Crystal & Space group & System & Method & Remark & Mean atomic volume [A^3/atom] & measured \\
\hline
Zr6ZnSn & Pm-3 & - & r2SCAN+D3(BJ)+SOC & - & 21 & - \\
Na2YBiTe4 & P2/m & - & r2SCAN & - & 32 & - \\
L12-ordered Fe3Pt & - & - & PBEsol & - & 12 & volume = 14.49 Å³/atom (diffraction) \\
Ti2Nb4N3 & #8 & - & PBEsol & - & 13 & - \\
Li6OSI2 & #225 & - & PBEsol & - & 17 & - \\
WHfMoO6 & P312 & - & LDA & doubtful & 11 & - \\
sulfur dioxide & #26 & - & r2SCAN+D3(BJ) & doubtful: two programs disagree under rVV10 & 13 & SO2 (Aea2): volume = 18.45 Å³/atom (143 K, diffraction) \\
Cd4HgZnTe6 & #156 & - & r2SCAN & - & 34 & - \\
Mg3Zn2O5 & #166 & under an applied pressure of 2 GPa & WC & - & 9 & - \\
scheelite-type scandium vanadate & - & +1.5% equibiaxial strain in (001) & PBEsol & - & 10 & unstrained ScVO4 (I41/amd): volume = 11.72 Å³/atom (diffraction) \\
zinc-blende SiGe & - & under an applied pressure of 6 GPa & PBEsol & - & 20 & - \\
delta-AuSn & #194 & uniaxial strain ε = +2% along [1-100] & TM & - & 22 & unstrained AuSn (P63/mmc): volume = 22.35 Å³/atom (diffraction) \\
Hf3NbN4 & #139 & - & PBEsol & - & 11 & - \\
Be4Zn4S5Se3 & #156 & - & PET-MAD-S 1.6 (machine-learned potential) & - & 18 & - \\
V4Te7Se & #156 & - & HSE06+D3(BJ) & - & 23 & - \\
Mo5As2P3 & P-6m2 & - & r2SCAN & - & 15 & - \\
Ta2Nb2Pt & #8 & - & HSE06 & - & 17 & - \\
SiGe4C & P3m1 & - & LDA & - & 18 & - \\
WReS3Te & #156 & - & optB88-vdW & - & 20 & - \\
SnPbS2 & #6 & - & rev-vdW-DF2 & - & 25 & - \\
NbVMo2 & #225 & - & rev-vdW-DF2 & - & 15 & - \\
Y5InN6 & #10 & +2.4% equibiaxial strain in (010) & PET-OMat-S (machine-learned potential) & - & 15 & - \\
ZnCdTe2 & #115 & superlattice period 4 + 4 & bond-order (force field) & - & 31 & - \\
hafnium disulfide & #12 & - & LDA & - & 21 & - \\
VMnGa2 & #216 & - & MACE-MPA-0 (machine-learned potential) & - & 14 & - \\
Lu2Sn & #194 & - & r2SCAN & - & 25 & - \\
BaAg2SiS4 & #23 & - & SevenNet-0 (machine-learned potential) & - & 24 & - \\
AlSiCN & P3m1 & - & PBEsol+D3(BJ) & - & 10 & - \\
PtRuAl2 & #225 & - & r2SCAN & - & 14 & - \\
BaSeSO6 & #146 & +1.6% equibiaxial strain in (0001) & HSE06+D3 & - & 23 & - \\
CdAlGeN3 & #4 & - & PBEsol & - & 12 & - \\
zirconium nitride & #160 & - & optB88-vdW & - & 12 & ZrN (Fm-3m): volume = 11.99 Å³/atom (diffraction) \\